Relaxed structures from a DFT study of interstitial Au in GeTe (R3m)

They can include metastable forms and reference structures, such as a clean host or a free molecule. Learned potentials proposed many of the starting structures, and made any amorphous part.

A periodic cell (AuGe25Te25, charge -1), relaxed in HSE06 with forces of up to 0.10 eV/Å left:
51
Lattice="0 0 -10.8076 10.4285 6.0209 -3.6025 0 -12.0418 -3.6025" pbc="T T T"
Ge 8.344 -4.869 -14.395
Ge 2.047 -8.504 -14.316
Te 8.364 -2.412 -12.972
Te 6.257 1.254 -12.973
Te 6.252 -6.079 -12.917
Te 4.137 -2.409 -12.922
Te 8.37 4.796 -12.898
Te 0.145 -9.77 -12.757
Te 1.979 -6.074 -12.846
Ge 8.453 0.077 -11.145
Ge 6.316 -3.655 -11.002
Ge 0.055 -7.195 -10.946
Ge 2.168 -3.605 -10.911
Ge 10.404 -3.622 -10.947
Ge 4.051 0.067 -10.943
Ge 4.171 -7.159 -10.842
Ge 0.074 -0.071 -10.757
Ge 10.418 3.547 -10.79
Ge 6.26 3.579 -10.85
Te 6.345 -1.065 -9.828
Te 8.344 -4.859 -9.464
Te 0.053 -4.775 -9.421
Te 4.252 -4.761 -9.361
Te 8.339 2.359 -9.39
Te 2.09 -8.423 -9.344
Te 6.254 -8.344 -9.31
Te 2.169 -1.235 -9.33
Te 4.211 2.401 -9.325
Au 9.228 -2.767 -7.632
Ge 2.133 -5.976 -7.283
Ge 7.024 -1.79 -7.315
Ge 8.359 4.8 -7.301
Ge 4.131 -9.607 -7.242
Ge 2.12 1.171 -7.189
Ge 6.211 -6.034 -7.122
Ge 6.181 1.292 -7.099
Ge 4.512 -2.317 -7.036
Te 0.004 -7.16 -5.924
Te 2.047 -10.808 -5.782
Te 4.142 -7.219 -5.715
Te 0.034 -0.041 -5.71
Te 10.425 3.592 -5.737
Te 2.009 -3.69 -5.588
Te 4.175 0.029 -5.573
Te 8.23 0.084 -5.622
Te 6.093 -3.813 -5.341
Ge 0.087 -4.795 -3.732
Ge 8.314 2.413 -3.691
Ge 4.147 -4.817 -3.623
Ge 2.054 -1.235 -3.617
Ge 6.27 -1.17 -3.638

A periodic cell (AuGe25Te25, net moment 1 μB), relaxed in DD-RSH-CAM:
51
Lattice="0 0 -10.8076 10.4285 6.0209 -3.6025 0 -12.0418 -3.6025" pbc="T T T"
Te 10.404 -3.577 -16.502
Te 8.277 -7.236 -16.444
Ge 8.389 -4.846 -14.493
Ge 4.196 -4.833 -14.418
Te 4.136 -9.606 -12.903
Te 6.282 -6.001 -12.908
Te 4.166 -2.411 -12.912
Te 8.333 -2.382 -12.938
Te 6.277 1.258 -12.876
Te 2.093 -5.924 -12.84
Ge 8.452 -7.153 -11.028
Ge 0.018 -7.262 -10.875
Ge 4.176 -7.277 -10.904
Ge 2.072 -3.645 -10.865
Ge 6.257 -3.637 -10.892
Ge 4.147 0.032 -10.892
Ge 8.343 0.005 -10.891
Ge 6.292 3.623 -10.875
Ge 10.368 -3.637 -10.758
Te 2.103 -8.423 -9.356
Te 6.351 -8.36 -9.36
Te 4.179 -4.848 -9.371
Te 6.269 -1.164 -9.371
Te 8.397 2.456 -9.35
Te 0.013 -12.029 -9.324
Te 0.02 -4.796 -9.324
Te 8.291 -4.816 -9.3
Te 2.073 -1.173 -9.324
Te 10.421 -1.164 -9.324
Ge 4.573 -9.273 -7.37
Ge 4.185 -2.606 -7.39
Ge 2.105 1.199 -7.439
Ge 6.405 1.305 -7.401
Ge 2.066 -6.131 -7.323
Ge 0.038 -2.364 -7.341
Ge 8.333 -2.422 -7.259
Ge 6.268 -6.028 -7.237
Ge 10.404 1.157 -7.233
Te 4.287 -0.088 -6.131
Te 2.098 -3.66 -5.794
Te 6.268 -3.599 -5.725
Te 8.341 0.034 -5.729
Te 10.367 3.625 -5.671
Te 4.145 -7.175 -5.63
Te 1.862 -10.659 -5.329
Au 3.139 0.67 -3.886
Ge 1.981 -1.615 -3.725
Ge 6.248 -1.218 -3.656
Ge 10.39 5.977 -3.661
Ge 2.102 -8.323 -3.638
Ge 8.348 2.396 -3.627

A periodic cell (AuGe25Te25, charge -1), relaxed in DD-RSH-CAM:
51
Lattice="0 0 -10.8076 10.4285 6.0209 -3.6025 0 -12.0418 -3.6025" pbc="T T T"
Ge 8.332 -4.883 -14.403
Ge 2.009 -8.514 -14.338
Te 6.259 1.257 -12.96
Te 6.249 -6.072 -12.879
Te 4.146 -2.414 -12.896
Te 8.362 -2.4 -12.945
Te 8.379 4.798 -12.877
Te 1.976 -6.061 -12.826
Te 0.13 -9.754 -12.71
Ge 8.425 0.09 -11.163
Ge 6.321 -3.623 -10.985
Ge 0.029 -7.198 -10.943
Ge 4.154 -7.173 -10.862
Ge 2.15 -3.614 -10.928
Ge 10.397 -3.614 -10.944
Ge 4.055 0.054 -10.947
Ge 6.247 3.588 -10.862
Ge 0.058 -0.077 -10.774
Ge 10.422 3.567 -10.82
Te 6.346 -1.039 -9.772
Te 8.344 -4.877 -9.443
Te 0.053 -4.766 -9.398
Te 8.351 2.377 -9.371
Te 2.092 -8.42 -9.312
Te 6.259 -8.362 -9.313
Te 4.26 -4.753 -9.329
Te 2.168 -1.23 -9.298
Te 4.209 2.415 -9.294
Au 9.289 -2.753 -7.689
Ge 2.165 -5.964 -7.361
Ge 4.12 -9.609 -7.271
Ge 8.352 4.786 -7.324
Ge 6.214 -6.045 -7.165
Ge 7.043 -1.857 -7.245
Ge 2.119 1.159 -7.226
Ge 6.186 1.271 -7.173
Ge 4.454 -2.368 -7.073
Te 0.035 -7.094 -5.939
Te 2.053 -10.799 -5.764
Te 4.15 -7.211 -5.712
Te 0.047 -0.03 -5.687
Te 2.045 -3.663 -5.584
Te 4.189 0.016 -5.588
Te 8.28 0.075 -5.608
Te 6.091 -3.823 -5.324
Ge 0.08 -4.792 -3.756
Ge 8.301 2.403 -3.723
Ge 4.11 -4.852 -3.62
Ge 2.057 -1.246 -3.639
Ge 6.249 -1.179 -3.649
Te 0.008 -2.418 -2.101

A periodic cell (AuGe25Te25, charge -1), relaxed in r2SCAN+rVV10:
51
Lattice="0 0 -10.8076 10.4285 6.0209 -3.6025 0 -12.0418 -3.6025" pbc="T T T"
Ge 8.341 -4.874 -14.402
Ge 2.037 -8.509 -14.32
Te 8.372 -2.414 -12.967
Te 6.26 1.262 -12.965
Te 6.251 -6.086 -12.901
Te 4.133 -2.409 -12.914
Te 8.369 4.797 -12.896
Te 1.991 -6.071 -12.847
Te 0.122 -9.762 -12.748
Ge 8.459 0.08 -11.149
Ge 0.06 -7.192 -10.954
Ge 6.317 -3.657 -11.006
Ge 10.411 -3.621 -10.956
Ge 4.041 0.072 -10.952
Ge 4.174 -7.154 -10.852
Ge 2.171 -3.605 -10.922
Ge 6.259 3.582 -10.86
Ge 0.076 -0.074 -10.762
Ge 10.42 3.549 -10.799
Te 6.34 -1.061 -9.833
Te 0.061 -4.776 -9.41
Te 8.354 -4.847 -9.446
Te 8.339 2.366 -9.379
Te 2.094 -8.422 -9.338
Te 6.248 -8.35 -9.296
Te 4.248 -4.754 -9.348
Te 2.176 -1.242 -9.32
Te 4.215 2.407 -9.318
Au 9.193 -2.766 -7.61
Ge 4.125 -9.614 -7.25
Ge 2.124 -5.982 -7.291
Ge 7.011 -1.787 -7.324
Ge 8.353 4.804 -7.296
Ge 2.113 1.168 -7.202
Ge 6.207 -6.03 -7.134
Ge 6.183 1.293 -7.106
Ge 4.5 -2.339 -7.048
Te 0 -7.166 -5.903
Te 2.046 -10.808 -5.769
Te 4.141 -7.224 -5.711
Te 0.031 -0.044 -5.699
Te 2.026 -3.678 -5.587
Te 4.169 0.019 -5.578
Te 8.244 0.074 -5.617
Te 6.113 -3.804 -5.347
Ge 0.086 -4.798 -3.744
Ge 8.325 2.407 -3.705
Ge 4.156 -4.824 -3.634
Ge 2.058 -1.23 -3.625
Ge 6.272 -1.164 -3.646
Te 0.002 -2.428 -2.127
